First-principles data

[PBEsol] Ti5Ir in Cmmm, no. 65: net magnetization = 0.00 μB per atom
[the RPA on parting layers (on PBEsol's orbitals, with r2SCAN+rVV10's spacing and relaxation)] LuScO2I2 in C2/m, no. 12: exfoliation energy per unit area at the RPA level = 8.5 meV Å⁻²
[r2SCAN] Ba7B4S13 in C2/c, no. 15, neutral V(B), B-rich regime: formation energy E_f = 3.04 eV
[the study of adsorption in HSE06 (starting from r2SCAN's structures)] triclinic La2W2O9, (001) surface plane, slab: large: ΔE_ads(OH) at the HSE06 level = 1.91 eV
[HSE06] weberite-type Gd3NbO7 in Cmcm, no. 63: calculated E_gap = 4.31 eV
[r2SCAN+rVV10] Mg2HgS3 in Fdd2, no. 43: E_form = -1.16 eV atom⁻¹
[r2SCAN] Pr2InGe2 in P4/mbm, (211) surface: vacuum work function = 3.59 eV
[r2SCAN] AlSn15O32 in Fmmm, no. 69, (011) surface plane: surface energy σ = 1.40 J/m²
[r2SCAN] Ba2Ca2Cu3HgO8 in P4/mmm, no. 123: elongation of the equilibrium crystal shape = 1.02, flatness of the crystal's equilibrium form = 1, mean surface energy of the equilibrium morphology = 0.943 J/m², E_form (5 nm NP) = -1.807 eV atom⁻¹, sphericity Ψ of the equilibrium particle shape = 0.96
[HSE06] Bi3In5O12 in Ia-3d, no. 230: calculated smallest direct band-gap energy E_g,dir = 3.75 eV
[r2SCAN] Li2HfMoO6 in Pc, no. 7: crystal density = 5.79 g/cm³, energy above the convex hull of competing phases = 112 meV atom⁻¹, cohesive energy = 5.87 eV atom⁻¹
[r2SCAN+rVV10] normal spinel MgIn2S4, neutral V(S): vacancy-induced change in total magnetic moment = 0.00 μB
[r2SCAN+rVV10] Ni6Zn2B in Fm-3m, no. 225: elongation of the equilibrium crystal shape = 1, flatness of the crystal's equilibrium form = 1, mean surface energy of the equilibrium morphology = 2.51 J/m², E_form (5 nm NP) = 0.010 eV atom⁻¹, sphericity Ψ of the equilibrium particle shape = 0.97
[r2SCAN+rVV10] CdSc2Se4 in Fd-3m, no. 227: E_form = -1.62 eV atom⁻¹
[r2SCAN] monoclinic Y2O3 in C2/m, no. 12: compression modulus = 154 GPa; vs experiment: bulk modulus = 159 GPa (powder, pressure-volume equation of state)
[r2SCAN] MoBe in Cmcm, no. 63: compression modulus = 223 GPa
[r2SCAN+U with 0 eV on Mo] monoclinic Gd2MoO6, (42-1) surface plane, on: anion, u: Mo 0: ΔE_H* (anion site) = -0.76 eV
[r2SCAN] CdAlSbTe in R3m: E_form = -0.40 eV atom⁻¹
[a search for surface states (r2SCAN+rVV10)] BaSc2Te4 in Pnma, no. 62: calculated extent of unoccupied surface states into the band gap = 0.01 eV, calculated intrusion of filled surface bands into the bulk gap = 0.00 eV, calculated portion of the bandgap spanned by surface states = 0.01 eV
[r2SCAN] Lu2WO6 in P2/c, (11-1) surface: surface energy σ = 1.20 J/m²
[r2SCAN] Sr2Sc2O5 in Ima2, no. 46: r2SCAN high-frequency relative permittivity = 3.72
[r2SCAN+rVV10] Sr2OCl2 in Ibam: crystal density = 3.56 g/cm³, energy above the convex hull of competing phases = 42 meV atom⁻¹, cohesive energy = 4.82 eV atom⁻¹
[r2SCAN+rVV10] AgMgInSe3 in P-4, no. 81, elements: metals: lowest antisite pair formation energy = 0.27 eV
[r2SCAN+rVV10] AgCu2SbSe4 in I-42m, no. 121: compression modulus = 61 GPa